## brezinaite (Cr3S4) [C2/m]
PBE results
remark: not the ground state
mass density: 3.997 g/cm^3
average nearest-neighbour interatomic distance: 2.397 Å
cell parameter a: 12.63 Å
b: 3.460 Å
unit-cell edge length c: 6.068 Å
conventional unit cell angle β: 117.1 °
measured: density = 4.12 g/cm³ (brezinaite, calculated from X-ray cell), b = 3.428 Å (powder, X-ray diffraction, on the paper's own axes)

## In3AuNi2 [Cccm, No. 66]
r2SCAN results
remark: doubtful: it includes the strain energy of another functional's geometry
ΔE_f: -0.19 eV atom⁻¹

## fluorite MgF2 [Fm-3m], -3% uniaxial strain along [110]
PBEsol results
V/N: 10.0 Å^3/atom
measured: unstrained MgF2 (P42/mnm): volume = 10.88 Å³/atom (diffraction)

## rocksalt scandium nitride [Fm-3m, No. 225]
PBE results
cell parameter a: 4.506 Å
mass density: 4.280 g/cm^3
average nearest-neighbour interatomic distance: 2.253 Å
smallest first-neighbour distance of scandium: 2.253 Å
largest Sc–ligand distance in the first coordination shell: 2.253 Å
measured: a = 4.502 Å (rocksalt), density = 4.21 g/cm³ (cubic, theoretical density)

## Fe2CoPd3Ni2 [Pmmm]
LDA results
cell parameter a: 3.573 Å
b: 3.707 Å
unit-cell edge length c: 7.232 Å
mass density: 10.53 g/cm^3
average nearest-neighbour interatomic distance: 2.504 Å
smallest first-neighbour distance of palladium: 2.499 Å

## 3C-silicon carbide [F-43m, No. 216]
rSCAN results
computed VBM–CBM gap: 1.74 eV
measured: band gap = 2.2 eV (β (cubic, diamond-type))

## marcasite-type ruthenium diarsenide [Pnnm, No. 58], +1.5% uniaxial strain along [010]
PBE+SOC results
V/N: 17.3 Å^3/atom
measured: unstrained RuAs2 (Pnnm): volume = 16.61 Å³/atom (diffraction)

## Al2CuCo [P4/mmm, No. 123], on the lattice of RhCuAl2
RPBE results
average DOS within approximately ±0.2 eV of the Fermi level: 0.330 states/eV per atom
mean Fermi speed: 6.577 10⁵ m/s
near-E_F spin polarization: 1.47 %
maximum local spin moment: 0.641 μ_B

## LiInO [P4/mmm, No. 123]
PBE results
ΔE_f: -1.12 eV atom⁻¹

## ordered Sn0.5Ge0.5S, freestanding sheet, -1.5% uniaxial strain in its plane, at right angles to a shortest lattice vector
rev-vdW-DF2 results
ionization potential: 5.00 eV

## Hg2La [P6/mmm, No. 191]
LDA results
remark: doubtful
mean Fermi speed: 5.548 10⁵ m/s

## Fe2BaS4 [P6_322, No. 182]
PET-OMat-S (machine-learned potential) results
V/N: 24.4 Å^3/atom

## InLiCs2Cl6 [R-3m, No. 166], +0.8% biaxial strain in the (0001) plane
PBEsol results
electron effective mass m*: 0.72 m0

## fluorite CdF2 [Fm-3m], at 3 GPa
GW (G0W0 from PBE) results
computed lowest direct bandgap: 6.451 eV
measured: CdF2 (Fm-3m) at ambient pressure: smallest direct gap = 8.4 eV

## AgCs2PCl6 [P4/mmm, No. 123], at 6 GPa
PBE results
V/N: 24.3 Å^3/atom

## ordered MgS0.5Se0.5 [P-4m2, No. 115], +0.5% uniaxial strain along [110]
WC results
E_strained − E_unstrained: 0.041 meV/atom
applied uniaxial stress (σ > 0 for tension): 0.130 GPa